Calculations on the (110) surface of HfTiN2 [P4/mmm] (6.6 Å film) with PBEsol yield a mean nearest-neighbour (NN) spacing of 2.119 angstrom, a z_max − z_min of the slab's atomic positions of 4.547 angstrom and a separation of the closest pair of atoms of 1.991 angstrom.
With PET-MAD-S 1.6 (machine-learned potential), we obtain for rhombohedral ordered Hf0.2Ti0.8N [R-3m] a polycrystalline shear modulus in the Voigt-Reuss-Hill approximation of 150.4 GPa, an E_Hill of 375.1 GPa, an elastic tensor component C11 of 432.9 GPa, an elastic tensor component C12 of 134.9 GPa, an elastic tensor component C13 of 170.0 GPa and an elastic tensor component C33 of 405.8 GPa. In the lab, Hf0.2Ti0.8N (alloy, Fm-3m) shows a Young's modulus of 447 GPa (film, Berkovich nanoindentation).
With rev-vdW-DF2, we obtain for a 2D form of tetragonal FeSe [P4/nmm] (layer count 3) (remark: doubtful) an E_vac − EF of 4.58 eV. As measured, FeSe (P4/nmm) has a work function of 5.05 eV (on the (001) face, by laser photoemission, on a cleaved crystal).
With LDA, we obtain for ZrSiS [P4/nmm] a mean atomic volume of 16.2 Å3/atom. In experiments on it, the volume is 16.86 Å³/atom (diffraction).